Computed values

Compound, Symmetry, System, Method, Remark, Result, experiment
Mg3ZnSTeSe2, "Amm2, No. 38", -, DFT-PBEsol, doubtful, static dielectric constant 8.7, -
Fe6Pt5Ni, "Immm, No. 71", biaxially strained by +1% in the (100) plane, SevenNet-0 (machine-learned potential), -, "energy relative to the unstrained cell 1.315 meV/atom; mean in-plane stress, positive in tension 1.561 GPa", -
C4N5S3, "P-1, No. 2", at 1 gigapascals, r2SCAN+D3(BJ), -, longest distance from N to its first shell of neighbours 1.625 Å; change in volume -5.078 %, -
CaLi, "Pm-3m, No. 221", -, DFT-r2SCAN, -, calculated band gap 0.00 eV, -
Al3BAs3Sb, "Amm2, No. 38", -, LAK, -, volume 22.6 Å³ per atom, -
ZnTe, "Pnma, No. 62", -, PBE0, -, calculated smallest direct gap 3.043 eV, ZnTe (F-43m): band gap = 2.26 eV
La2YScO6, "P-6m2, No. 187", uniaxial strain ε = -3% along [0001], DFT-r2SCAN, -, "energy relative to the unstrained cell 18.57 meV/atom; uniaxial stress, positive in tension -9.959 GPa", -
Ru4Rh2NiAl7, C2/m, at 12 GPa, DFT-HSE06, -, calculated band gap 0.00 eV, -
C10H11NTe, P-1, at 2 GPa, DFT (LDA), -, hole mass (harmonic mean over directions) 2.141 m_e, -
Y2SiCrO8, "I-4, No. 82", -, mBJ, -, onset of strong absorption (10 per μm) 2.246 eV; reflectance at 589 nm 19.49 %; refractive index at 589 nm 2.520; extinction coefficient at 589 nm 0.359; refractive index at 193 nm 2.188; extinction coefficient at 193 nm 0.740, -
Sn2ZrSeTe5, P3m1, -, r2SCAN+D3(BJ), -, volume 31.0 Å³ per atom, -
Sn9Si2C, "P3m1, No. 156", -, LAK, doubtful: it includes the strain energy of another functional's geometry, formation energy 0.45 eV per atom, -
MgMoS4, "P2/c, No. 13", -, DFT-PBEsol, -, volume 19.8 Å³ per atom, -
Hf3Cr2C2N3, "I4mm, No. 107", -, PET-OMat-S (machine-learned potential), -, lowest optical phonon at the zone centre (negative if imaginary) 66.68 cm⁻¹, -
Pb3Se2Te, "P2/m, No. 10", -, PET-OMAD-S (machine-learned potential), -, volume 30.1 Å³ per atom, -
HgCd5S4Te2, "P3m1, No. 156", -, DFT-HSE06, -, volume 28.6 Å³ per atom, -
V2CSb, P63/mmc, +3% biaxial strain in the (0001) plane, DFT-r2SCAN, -, lattice constant a 3.272 Å; lattice constant c 12.11 Å; density 6.969 g/cm³; mean distance to the nearest neighbour 2.283 Å; shortest distance from V to its first shell of neighbours 2.101 Å; longest distance from V to its first shell of neighbours 2.101 Å, -
In2Al2AsSb3, "Fmm2, No. 42", in the Ga2Al2AsSb3 lattice, BLYP, -, calculated smallest direct gap 0.478 eV, -
ScTi2AlO6, "R3, No. 146", -, DFT-PBEsol, -, magnetic moment 0.20 μB per atom, -
Ba3ZnAs2O, "P4/mmm, No. 123", at 1 gigapascals, DFT-HSE06, -, onset of strong absorption (10 per μm) 2.303 eV; reflectance at 589 nm 23.00 %; refractive index at 589 nm 2.797; extinction coefficient at 589 nm 0.338; refractive index at 193 nm 1.718; extinction coefficient at 193 nm 1.525, -
Mn2MoS2Se4, "P3m1, No. 156", -, HSEsol, -, calculated band gap 0.00 eV, -
Cd3Zn2S4Se, "Imm2, No. 44", -, PET-MAD-S 1.6 (machine-learned potential), -, volume 19.2 Å³ per atom, -
KZnCl3, "Pm-3m, No. 221", -, DFT-HSE06, -, volume 24.0 Å³ per atom, -
W3Mo2, "Fmmm, No. 69", uniaxial strain ε = +1.5% along [001], DFT-PBEsol, -, "density of states within about 0.2 eV of the Fermi level 0.544 states/eV per atom; uniaxial stress, positive in tension 5.328 GPa", -
Cu3GeTe4, I-42m, -, DFT-r2SCAN, -, volume 26.2 Å³ per atom, -
Sn3Ge4Si3, "Imm2, No. 44", -, DFT-HSE06, -, formation energy 0.10 eV per atom, -
FeAgO4, I-4, "+1.6% biaxial strain in the (100) plane, other dimensions held", DFT-PBEsol, -, "density of states within about 0.2 eV of the Fermi level 0.566 states/eV per atom; spin polarisation near the Fermi level 81.54 %; largest spin moment on one atom 0.710 μB; energy relative to the unstrained cell 1.251 meV/atom; mean in-plane stress, positive in tension 0.802 GPa", -
Ba3N, "Cmme, No. 67", -, HSEsol+SOC, -, density of states within about 0.2 eV of the Fermi level 0.867 states/eV per atom, -
NaInAs, "P-1, No. 2", -, DFT (LDA), -, formation energy -0.37 eV per atom, -
B11 TiAu, P4/nmm, +2% biaxial strain in the (001) plane, rSCAN, -, volume 17.1 Å³ per atom, unstrained TiAu (Pm-3m): volume = 17.23 Å³/atom (diffraction)
Sc2MnCuSi4, "Amm2, No. 38", biaxially strained by +1.2% in the (001) plane, BEEF-vdW, -, calculated band gap 0.00 eV, -
CeSF, "P63/mmc, No. 194", -, PBEsol+SOC, -, magnetic moment 0.30 μB per atom, -